Simulation summary

With DD-r2SCANH, we obtain for cubic AlPO4 [P-43m, cubic] a calculated band gap of 9.09 eV. In the lab, AlPO4 (phase not stated) shows an optical gap of 8.1 eV.

With DFT-r2SCAN, we obtain for Nb3NiSi2 [I4/mmm] a density of 7.24 g/cm³, an energy relative to competing phases of 103 meV atom⁻¹, an E_coh per atom of 6.16 eV per atom and a total DOS at the Fermi energy of 0.52 per eV per atom.

With DFT-r2SCAN, we obtain for Sc2B3N5 [Imm2] a cell volume per atom of 12.1 Å3/atom.

Calculations on trigonal MnPd2 [P-3m1, trigonal] with DFT-r2SCAN yield a ΔE_f of -0.33 eV per atom.

With r2SCAN+U, we obtain for CuFeRu2O6 [C2/m] a ΔE_f of -1.25 eV per atom.

Calculations on LiSrP [Pnma] with a fit to the RPA's screening (on r2SCAN's bands) yield a screening parameter μ of 1.19 Å⁻¹.

Calculations on cubic CoO2 [Ia-3, cubic] with r2SCAN+U yield a magnetic moment of 0.00 μB per atom.

Calculations on monoclinic TiCu3P2 [P2/m, monoclinic] with r2SCAN+rVV10 yield a density of 6.06 g/cm³, an energy relative to competing phases of 26 meV atom⁻¹, an E_coh per atom of 4.55 eV per atom and a total DOS at the Fermi energy of 0.22 per eV per atom.

Calculations on trigonal CsCr3O8 [P-3, trigonal] with r2SCAN+U yield a calculated minimum direct band gap of 2.03 eV.

Calculations on the rhombohedral LiSbF6(2-1-16) surface [R-3, rhombohedral] with r2SCAN+rVV10 yield a surface energy σ of 0.35 J m⁻².

Calculations on monoclinic LiNiO2 [Cc, monoclinic] with r2SCAN+U yield a ΔE_f of -1.48 eV per atom. Measurements on LiNiO2 (R-3m) find a formation enthalpy of -593.2 kJ/mol (powder, 298 K, high-temperature oxide melt drop solution calorimetry).

Calculations on orthorhombic Ta4V13Cr3B16 [Pmmm, orthorhombic] with DFT-r2SCAN yield a shear elastic modulus of 204.9 GPa and a Young's modulus (Y) of 489 GPa.

With DFT-HSE06, we obtain for keutschite (AgCu2AsS4) a ΔE_f of -0.26 eV per atom.

Calculations on orthorhombic K2Fe3O4 [Ibam, orthorhombic] with r2SCAN+U yield a calculated minimum direct band gap of 1.00 eV.

With DFT-r2SCAN, we obtain for orthorhombic ZrMnFe [Cmcm, orthorhombic] a max. atomic moment of 2.85 μ_B, a spontaneous magnetization of 0.00 T, an unsigned degree of spin polarisation at E_F of 0.00 % and an energy of the lowest non-ferromagnetic order relative to the ferromagnetic state of -8 meV per magnetic atom.

With r2SCAN+rVV10, we obtain for monoclinic BaPbSn [P2/m, monoclinic] a B_0 of 37 GPa.